Computed values

DFT (PBEsol) run on HfTiZr2O8 (space group P-1) (remark: doubtful: the cell and its end members may not have kept one structure) finished: mixing enthalpy with respect to P21/c HfZrO4 and P21/c TiZrO4 = 8.172 meV per atom
DFT (PBEsol) run on CuBe3 (space group C2/m) finished: calculated bandgap energy = 0.00 eV
PBE+D3(BJ) run on PdTa2S6 (space group C2/m) finished: unit cell dimension a = 11.57 angstrom, unit cell dimension b = 3.249 angstrom, unit-cell parameter c = 9.845 angstrom, ρ = 6.528 g/cm3, average distance from each atom to its closest neighbor = 2.404 angstrom, conventional unit cell angle β = 114.7 degrees [observed: a = 11.787, b = 3.272, c = 9.971 Å (diffraction, on the paper's own axes)]
DFT (PBEsol) run on Ba2NaO6Cl (space group Fm-3m) finished: volume per atom = 13.0 Å³ per atom
DFT (PBEsol) run on GaAs (110), 10.0 Å thick film finished: EA = 4.26 eV [observed: electron affinity 4.07 eV (single crystal, (110) face, photoelectric threshold minus gap)]
DFT (PBEsol) run on Ga (space group Cmce) finished: unit cell dimension a = 4.504 angstrom, unit cell dimension b = 7.651 angstrom, unit-cell parameter c = 4.505 angstrom [observed: a = 4.52 Å (A11, 293 K, on the paper's own axes)]
revTPSS run on rock salt CaSe (space group Fm-3m) finished: volume per atom = 26.2 Å³ per atom
r2SCAN meta-GGA run on Ga2Te5 (space group I4/m), (100) surface, 3.9 Å film finished: WF = 5.77 eV
PET-OMAD-S (machine-learned potential) run on TiSiC2 (10-10) (space group P6_3mc), 5.6 Å thick film finished: surface energy = 1.87 J m-2
PET-MAD-S 1.6 (machine-learned potential) run on TiZrGe2Si2 (space group F222) (remark: without LO-TO splitting) finished: highest optical phonon frequency at Γ = 372 cm⁻¹
r2SCAN meta-GGA run on NiPtGe (100) (space group Pmmn), 5.6 Å thick film finished: WF = 4.92 eV
r2SCAN meta-GGA run on Li2Sn5 (space group P4/mbm) finished: electronic DOS in a window of about ±0.4 eV centered on the Fermi energy = 0.305 states/eV per atom
LDA+U run on AsPV2O8 (space group Amm2) (remark: doubtful: it includes the strain energy of another functional's geometry) finished: mixing enthalpy with respect to Cmcm PVO4 and Cmcm AsVO4 = 7.437 meV per atom
PBE+D3(BJ) run on MoW2NbSe8 (space group Pmm2), substitutional Cl on the Se site (ClSe) (next to 2 Mo and 1 W), sublattice concentration 1/16 finished: unit cell dimension a = 3.307 angstrom, unit cell dimension b = 12.50 angstrom, unit-cell parameter c = 5.728 angstrom, doped-site bond distance d_avg, averaged over the 3 nearest neighbours = 2.472 angstrom, per-atom volume change ΔV/V0 = -1.702 %
HSEsol run on AlSb (space group P3m1), neutral Sb vacancy (VSb), (0001)-oriented, in-plane biaxial strain of +1%, supercell size 36 atoms finished: calculated highest occupied to lowest unoccupied eigenvalue gap = 0.000 eV, maximum local spin moment = 0.148 Bohr magnetons
r2SCAN meta-GGA run on Th2SiGe (space group Pmc2_1) finished: electronic DOS in a window of about ±0.2 eV centered on the Fermi energy = 0.462 states/eV per atom